With GGA-PBEsol, we obtain for P substituting for Te (13-fold site) in SrHfSb2Te2 (space group Pmm2) (under -0.75% of biaxial strain in the (100) plane (on the ordered crystal's own axes), 1 in 8) a cell length a of 4.193 Å, a lattice parameter b of 4.275 Å, a c-axis length of 9.208 Å, a ⟨d⟩ from the doped site to its 13 NNs of 3.362 Å and a per-atom volume change ΔV/V_0 of 0.769 %. With GGA-PBEsol, we obtain for a neutral O vacancy defect (next to 2 Cd, 1 Sn and 1 Zn) in CdZnSnO4 (space group #74) (28-atom cell) a calculated largest E_g near the Fermi energy of 0.361 eV and a calculated electronic gap between occupied and empty levels of 0.361 eV. With rev-vdW-DF2, we obtain for GeSb2SeTe3 (space group R3m) an atomic volume of 29.7 Å^3/atom. Calculations on CeNiAs (space group #194) with r2SCAN meta-GGA yield a magnetization M of 0.32 μB/atom. With r2SCAN meta-GGA, we obtain for Sb incorporated on the vanadium sublattice (next to 6 N) in RuVCN (space group #156) (1 in 8) a cell length a of 2.852 Å, a c-axis length of 10.92 Å, a ⟨d⟩ from the doped site to its 6 NNs of 2.167 Å and a per-atom volume change ΔV/V_0 of 3.309 %. Calculations on BiSeI(010) surface (space group #62) (4.2 Å film) with DFT-LDA yield a specific surface energy of 0.33 J/m^2. With GGA-PBE, we obtain for bct Sn(100) surface (space group #139) (10.9 Å film) (remark: doubtful) a DOS within ~0.2 eV of E_F of 0.508 states/eV per atom. Calculations on the (0001) surface of K3P (space group P63/mmc) (19.4 Å film) with GGA-PBEsol yield a VBM depth below vacuum of 2.05 eV. With PET-OMat-S (machine-learned potential), we obtain for Pt2GeSi (space group #26) a lowest optical-branch frequency at the BZ center (negative for an imaginary mode) of -33.14 cm^-1. Calculations on a neutral Al vacancy defect in Al4SbAs3 (space group #111) (under +1.5% of biaxial strain in the (001) plane, 64-atom cell) with GGA-PBEsol yield an avg. 1NN radial relaxation around the defect (+ outward, − inward) of -0.278 Å and a largest host-atom relaxation distance of 0.713 Å. With r2SCAN meta-GGA, we obtain for Ga substituting for Cd in NaCdSb (space group Pnma) (1 in 8) a substitutional energy of 0.69 eV. With PET-OMat-S (machine-learned potential), we obtain for NiSiAs (space group #216) a formation energy of -0.14 eV atom⁻¹. Calculations on a neutral Al vacancy defect in AlTaO4 (space group #12) (36-atom cell, from the pure elements) with GGA-PBEsol yield a formation energy E_f of 13.19 eV. With GGA-PBEsol, we obtain for a neutral In interstitial in InAlN2 (space group P3m1) (36-atom cell) a largest host-atom relaxation distance of 1.393 Å. With HSE06 hybrid DFT, we obtain for a neutral Ge vacancy (site 4 of 5) in SiGe5N8 (space group Pm) (42-atom cell) (remark: doubtful) a calculated largest E_g near the Fermi energy of 1.560 eV. With GGA-PBEsol, we obtain for neutral O in an interstitial position in ZrSi2-type HfSi2 (30-atom cell) a largest host-atom relaxation distance of 0.312 Å. With revPBE, we obtain for NbCrGe(10-10) surface (space group #189) (5.8 Å film) (remark: doubtful) a calculated E_gap of 0.00 eV. With GGA-PBEsol, we obtain for PtNiGeSi(010) surface (space group #11) (3.6 Å film) (remark: doubtful: it includes the strain energy of another functional's geometry) a specific surface energy of 1.25 J/m^2. Calculations on a two-dimensional crystal of 1T-CoTe2 (1 layer) with GGA-PBE yield a calculated E_gap of 0.00 eV. In the lab, bulk CoTe2 (Pnnm) shows a band gap of 0 eV (a metal, no gap). With MACE-MPA-0 (machine-learned potential), we obtain for MnP-type PtGe(001) surface (9.3 Å film) a specific surface energy of 0.94 J/m^2. With rSCAN, we obtain for a neutral Ge vacancy defect (site 5 of 9) in Ge9Si (space group #160) (30-atom cell, Si-rich) (remark: doubtful: it includes the strain energy of another functional's geometry) a formation energy E_f of 2.95 eV. With HSE06 hybrid DFT, we obtain for PbSbAsO6 (space group #163) a calculated E_gap of 3.29 eV. Calculations on a (110)-oriented film of GaSb (about 11 Å thick, with P for the outermost Sb) with PBE0@PBE yield an electron affinity of 4.10 eV. Calculations on AlGa2As3 (space group I-4m2) with GGA-PBE yield an atomic volume of 23.6 Å^3/atom. Calculations on a neutral native Si interstitial in beta-Si3N4 (28-atom cell) with GGA-PBEsol yield a calculated largest E_g near the Fermi energy of 1.823 eV and a calculated electronic gap between occupied and empty levels of 0.938 eV. Experimentally, undoped Si3N4 (amorphous) has a band gap of 5.0 eV (298 K). With GGA-PBEsol, we obtain for a neutral Si vacancy defect (next to 1 Co and 3 Ni) in CoNiSi4 (space group #74) (24-atom cell, from the pure elements) (remark: doubtful: it includes the strain energy of another functional's geometry) a formation energy E_f of 2.36 eV. With GGA-PBEsol, we obtain for Pb4Te3S (space group #221) a mass density of 8.152 g/cc, an average nearest-neighbor distance of 3.164 Å, a cell length a of 6.328 Å, an average distance from S to its 6 nearest neighbors of 3.164 Å and an average distance from Te to its 6 nearest neighbors of 3.164 Å. Calculations on a two-dimensional crystal of BiTeI (space group #156) (2 layers) with r²SCAN+SOC (remark: doubtful) yield an electron affinity of 5.57 eV. Calculations on P substituting for Ge (site 9 of 12) in Ge3C (space group R3m) (8.33% P) with GFN1-xTB (tight binding) yield a DOS within ~0.4 eV of E_F of 0.183 states/eV per atom. Calculations on HgSnN2(11-20) surface (space group #160) (3.6 Å film) with GGA-PBE yield an electron affinity of 4.39 eV. With DFT-LDA, we obtain for ScInAl2N4 (space group Pm) a conduction-band effective mass of 0.28 mₑ. Calculations on HfZrTi2Ge4Si4 (space group #5) with GGA-PBE yield a DOS within ~0.4 eV of E_F of 0.359 states/eV per atom and an energy relative to the composition-weighted average of HfTiGe2Si2 and ZrTiGe2Si2 in their C2 forms of -0.022 meV per atom.